DFT results

| Crystal | Space group | Case | Functional | Cell volume per atom [Å3/atom] | observed |
|---|---|---|---|---|---|
| monoclinic W2MoSi6 | C2/m | under uniaxial strain of -1.5% in the [100] direction | PBEsol | 13.2 | - |
| tetragonal SrNi2Sb2 | P-4m2 | - | MACE-MPA-0 (machine-learned potential) | 22.9 | - |
| rhombohedral Cu4SnSb10 | R3m | - | PBE | 32.8 | - |
| trigonal Co2CuAg | P3m1 | - | PBE | 13.0 | - |
| rhombohedral ordered Sn0.25Si0.75 | R3m | under uniaxial strain of +1% in the [11-20] direction | PBEsol | 23.4 | - |
| trigonal WSnC2 | P3m1 | - | PBEsol | 14.2 | - |
| rhombohedral ordered Hf0.5Zr0.5O2 | R-3m | - | r2SCAN+rVV10 | 10.8 | - |
| GeSi6C7 | R3m | - | optB88-vdW | 11.9 | - |
| hexagonal Hf5Ga3 | P6_3/mcm | - | PBEsol | 19.0 | volume = 19.48 Å³/atom (diffraction) |
| SiSn | Pm-3m | - | PBE | 21.5 | - |
| cubic Sc3Zn | Pm-3m | - | rev-vdW-DF2 | 20.8 | - |
| Hf3ZrNb2N6 | P3m1 | -3% biaxial strain in the (0001) plane | PET-MAD-S 1.6 (machine-learned potential) | 11.2 | - |
| tetragonal BaAl2HfO6 | P4/mmm | - | PBEsol | 10.4 | - |
| orthorhombic CoPd2Si6 | Immm | - | PBE | 15.0 | - |
| cubic In6PtGe2O9 | Fm-3m | +1.5% (001) biaxial strain | PBE | 15.0 | unstrained In6PtGe2O9 (Fm-3m): volume = 14.14 Å³/atom (293 K, diffraction) |
| tetragonal Y3Si6N11 | P4bm | -1.5% (110) biaxial strain | PBEsol | 11.6 | - |